Q: What does WC give for Co3Ga intermetallic in Pm-3m, cubic (biaxially strained by +2% in the (001) plane)?
A: The average DOS within approximately ±0.2 eV of the Fermi level is 1.577 states/eV per atom, the average Fermi velocity is 1.523 10⁵ m/s, the spin polarization near the Fermi level is -82.11 %, the largest atomic spin magnetic moment is 1.465 μB, the magnetocrystalline anisotropy energy (positive for an easy axis) is -0.002 meV atom⁻¹ and the magneto-crystalline anisotropy energy (MAE) per volume (positive values favour an easy axis) is -0.024 MJ/m³.

Task: estimate the HSE06 result for cesium rhodium nickel sulfide (Cs2Rh2NiS4) in Cmme, orthorhombic ((001) biaxial strain, ε_∥ = -2.4%, ε_⊥ = 0).
Answer: calculated E_g 0.66 eV

Task: estimate the r²SCAN result for sodium manganese iodide (Na2MnI6) in Fm-3m, cubic.
Answer: net magnetic moment μ 0.35 μB/atom

Task: estimate the PET-OMat-S (machine-learned potential) result for MoWCr10 intermetallic in P-1, triclinic.
Answer: polycrystalline shear modulus in the Voigt-Reuss-Hill approximation 111.4 GPa, modulus of elasticity (Hill average) 285.6 GPa, Poisson's ratio from the Hill-averaged bulk and shear moduli 0.282, longitudinal sound velocity v_l (polycrystalline) 6.409 km/s, transverse elastic wave velocity in the polycrystal 3.530 km/s and Debye characteristic temperature from elastic data 506.3 K

As measured, unstrained Se (P21/c) has a volume of 29.81 Å³/atom (299 K, diffraction).
Q: What does r2SCAN+D3(BJ) give for Se in C2221 (-0.5% uniaxial strain along [100]) (remark: doubtful: it relaxed to a cell whose proportions differ from the given one's by over 8%)?
A: The mean atomic volume is 28.8 Å3/atom.

In the lab, C18H14O2S2 (P-1) at ambient pressure shows a volume of 10.94 Å³/atom (293 K, diffraction).
Task: estimate the r2SCAN+D3(BJ) result for C18H14O2S2 in P-1, triclinic (at a pressure of 2 GPa).
Answer: mean atomic volume 9.1 Å3/atom

Q: What does PET-OMAD-S (machine-learned potential) give for PtCuZn4 intermetallic in C2/m, monoclinic?
A: The E_f is -0.28 eV atom⁻¹.

Task: estimate the AM05 result for AgAuCu3In intermetallic in P-3m1, trigonal (ordered P-3m1 structure with 100% unlike-atom pairs) (remark: doubtful: it includes the strain energy of another functional's geometry).
Answer: E_f -0.01 eV atom⁻¹

Task: estimate the r²SCAN result for ZnHg5S2Te4 in P3m1, trigonal.
Answer: softest optical mode frequency at q = 0 (negative if unstable) 13.17 cm-1

Task: estimate the GGA-PBEsol result for CoPd5 intermetallic in R32, rhombohedral ((0001) biaxial strain, ε_∥ = -3%, ε_⊥ = 0).
Answer: mean nearest-neighbour (NN) spacing 2.623 angstrom, minimum first-shell distance around Co 2.628 angstrom and longest Co bond length in the first coordination shell 2.688 angstrom

Task: estimate the AM05 result for Ta2Ru2SiGe in Pm.
Answer: calculated E_g 0.00 eV

Q: What does MVS give for Ga4S3Se2Te in Cm, monoclinic (at the lattice parameters of In4S3Se2Te)?
A: The calculated E_g is 1.17 eV.

Q: What does PET-OMat-S (machine-learned potential) give for Sr2CN2H2 in P-3m1?
A: The mean atomic volume is 17.2 Å3/atom.

Task: estimate the HSE06 result for barium nickel oxide (BaNiO2) in P3121, trigonal (at the lattice parameters of BaZnO2).
Answer: calculated E_g 2.65 eV

Q: What does HSE06 give for indium gallium tantalum oxide (InGaTa2O8) in Cm, monoclinic?
A: The crystallographic density D_x is 6.987 g/cm^3, the mean nearest-neighbour (NN) spacing is 1.916 angstrom, the lattice parameter along the a axis is 12.93 angstrom, the cell length b is 3.839 angstrom, the c-axis length is 6.774 angstrom and the conventional unit-cell parameter β is 107.5 degrees.

Task: estimate the HSE06+D3 result for calcium lead chloride (Ca2PbCl6) in P-31c, trigonal.
Answer: calculated E_g 5.33 eV

Measurements on Si (diamond type, Fd-3m) find a density of 2.33 g/cm³.
Q: What does r²SCAN give for simple cubic silicon?
A: The crystallographic density D_x is 2.884 g/cm^3, the mean nearest-neighbour (NN) spacing is 2.529 angstrom, the lattice parameter along the a axis is 2.529 angstrom and the mean Si-site bond distance (CN = 6) is 2.529 angstrom.

Q: What does LAK give for palladium germanide (Pd2Ge) in P4/nmm, tetragonal (biaxially strained by +2.4% in the (001) plane)?
A: The average DOS within approximately ±0.2 eV of the Fermi level is 0.188 states/eV per atom.

When unstrained SiO2 (amorphous, fused silica) is measured, the band gap is 9.0 eV (298 K).
Q: What does mBJ give for coesite (silica) in C2/c, monoclinic (biaxially strained by -1.6% in the (010) plane)?
A: The calculated E_g is 8.23 eV.

Q: What does HSE06 give for WCrSi4C6 in P3m1 (+0.8% biaxial strain in the (0001) plane)?
A: The calculated E_g is 0.00 eV.

Task: estimate the r2SCAN+D3(BJ) result for C5H3ClN2O2 in P1, triclinic (at a pressure of 4 GPa).
Answer: longest N bond length in the first coordination shell 1.326 angstrom and volumetric change -15.12 %

Q: What does GGA-PBEsol give for CuSrSeF in P4/nmm, tetragonal (at the lattice parameters of SrCuSF)?
A: The mean nearest-neighbour (NN) spacing is 2.431 angstrom and the mean Se-site bond distance (CN = 4) is 2.450 angstrom.

Q: What does HSE06 give for K2CaCd2Te4 in C2/m (on the lattice of K2SrCd2Te4)?
A: The mean nearest-neighbour (NN) spacing is 3.062 angstrom and the mean Ca-site bond distance (CN = 10) is 3.517 angstrom.

Q: What does r2SCAN+D3(BJ) give for C34H20F4O2 in P-1, triclinic (at a pressure of 3 GPa) (remark: doubtful)?
A: The direction-averaged hole mass m_h (harmonic mean) is 1.360 m_e.

Q: What does AM05 give for AgBiTe in C2/c (remark: doubtful: it includes the strain energy of another functional's geometry)?
A: The E_f is -0.01 eV atom⁻¹.

Q: What does GGA-PBEsol give for Al2Au2GeO6 in C2/m, monoclinic (at the lattice parameters of Ag2Al2GeO6)?
A: The mean nearest-neighbour (NN) spacing is 2.003 angstrom and the mean Au-site bond distance (CN = 4) is 2.492 angstrom.

Task: estimate the r2SCAN+D3(BJ) result for ReHf2S3Se3 in Cm, monoclinic.
Answer: crystallographic density D_x 7.435 g/cm^3, mean nearest-neighbour (NN) spacing 2.514 angstrom, lattice parameter along the a axis 12.87 angstrom, cell length b 3.423 angstrom, c-axis length 10.22 angstrom and conventional unit-cell parameter β 119.7 degrees

Task: estimate the LAK result for Cd8SeS3Te4 in C2, monoclinic (remark: doubtful: it includes the strain energy of another functional's geometry).
Answer: E_f -0.73 eV atom⁻¹

Q: What does HSE06 give for Be3Cd4S6Se in R3m, rhombohedral?
A: The E_f is -0.74 eV atom⁻¹.

Q: What does MN15-L give for Mo3Co3Pt2 in Pmm2?
A: The net magnetic moment μ is 0.71 μB/atom.

Q: What does GGA-PBEsol give for bismuth hafnium zirconium nitride (BiHfZr2N4) in P2/m, monoclinic?
A: The Debye characteristic temperature from elastic data is 450.2 K.

Q: What does HSE06 give for Ni3Ru3Ge2Si2 in Cm, monoclinic (remark: doubtful: it includes the strain energy of another functional's geometry)?
A: The E_f is -0.32 eV atom⁻¹.